Computed values

## ZnGeN2 (space group P-6m2)
r2SCAN+D3(BJ) results
mean density of states in a window of roughly ±0.2 eV centred on E_F: 0.336 states/eV per atom
average Fermi velocity: 3.513 10⁵ m/s

## Mg2SO (space group P4/mmm)
SevenNet-0 (machine-learned potential) results
ΔH_f: -1.7 eV/atom

## Tl8TeS3Se4 (space group P3m1)
MACE-MPA-0+D3(BJ) (machine-learned potential) results
V/N: 31 Å³ per atom

## ScAlTa2O8 (space group P2)
rSCAN results
ΔH_f: -3.4 eV/atom

## Sn2WCrS8, 2D sheet, biaxial strain ε_∥ = +1.5%
DFT-PBEsol results
remark: doubtful
E_vac − E_F: 3.9 eV

## BiLuO3 (space group P3m1)
hybrid DFT (HSE06) results
theoretical E_g^dir: 3.003 eV

## GaAlAsSb (space group R3m), (0001) biaxial strain, ε_∥ = +1.6%, ε_⊥ = 0
MACE-MPA-0 (machine-learned potential) results
E(ε) − E(0): 5.601 meV/atom
mean biaxial stress (tension positive): 2.042 GPa

## NbTi3O8 (space group P2/m), under biaxial strain of +1% in the (010) plane
DFT-PBEsol results
V/N: 11 Å³ per atom

## MnP-type CrP (space group Pnma)
DFT (r2SCAN) results
mean density of states in a window of roughly ±0.2 eV centred on E_F: 0.736 states/eV per atom

## Zn3As2 (space group Ia-3)
B3LYP results
remark: doubtful: the step to a band edge, which was taken from another method's bands, may not hold here
theoretical electronic band gap: 0.9 eV
experimental value: Zn3As2 (tetragonal): band gap = 0.93 eV (300 K)

## Co3Pt2Cu3Al8 (space group Pmm2), +2.4% biaxial strain in the (001) plane
SevenNet-0 (machine-learned potential) results
V/N: 13 Å³ per atom

## MgZnSe2 (space group Cm), under biaxial strain of -0.8% in the (100) plane
DFT-PBEsol results
directionally averaged hole effective mass (harmonic mean): 0.389 mₑ
E(ε) − E(0): 0.876 meV/atom
mean biaxial stress (tension positive): -0.672 GPa

## BaPbHf2O6 (space group Pmm2)
DFT (r2SCAN) results
ΔH_f: -3.3 eV/atom

## Rh (space group Fm-3m)
DFT (LDA) results
V/N: 13 Å³ per atom
experimental value: volume = 13.75 Å³/atom (diffraction)

## Ba2TiRuO6 (space group P4/mmm)
DFT-PBE results
ρ: 6.581 g/cc
mean nearest-neighbor separation: 2.172 Å
lattice parameter along the a axis: 4.019 Å
unit-cell parameter c: 8.118 Å
mean distance d_avg of the 12 nearest atoms from the Ba site: 2.851 Å

## Sr2ZrNbO6 (space group P4/mmm)
SCAN results
remark: doubtful: it includes the strain energy of another functional's geometry
ΔH_f: -3.4 eV/atom

## filled skutterudite LaFe4P12, under biaxial strain of +2.25% in the (001) plane
DFT (LDA) results
V/N: 14 Å³ per atom
experimental value: unstrained LaFe4P12 (Im-3): volume = 14.13 Å³/atom (diffraction)

## WMoTe4, 2D sheet
Stillinger-Weber (force field) results
mean in-plane stiffness (2D Young's modulus): 82.15 N/m

## Mo4Se4TeS3 (space group Cm), under uniaxial strain of +1% in the [100] direction
PET-OMAD-S+D3(BJ) (machine-learned potential) results
V/N: 18 Å³ per atom

## Sn3GeO8 (space group Cmmm), under uniaxial strain of -1% in the [001] direction
DFT-PBE results
theoretical E_g^dir: 0.716 eV

## ZnSiO3 (space group C2/m), under uniaxial strain of -0.75% in the [010] direction
rigid-ion Morse (force field) results
remark: doubtful: it relaxed to a cell whose proportions differ from the given one's by over 8%
E(ε) − E(0): 0.331 meV/atom
uniaxial stress (tension positive): -1.429 GPa

## α-LiGaO2, under uniaxial strain of +2.4% in the [11-20] direction
GW (G0W0@PBE) results
theoretical E_g^dir: 6.036 eV
experimental value: unstrained LiGaO2 (Pna21): band gap = 5.6 eV (powder, optical band gap)

## Sn7ZnO8 (space group Pmm2), under biaxial strain of -0.5% in the (001) plane
DFT (LDA) results
m_e*: 0.39 mₑ

## Zr6BSnSi (space group P-62m)
PET-OMat-S (machine-learned potential) results
V/N: 20 Å³ per atom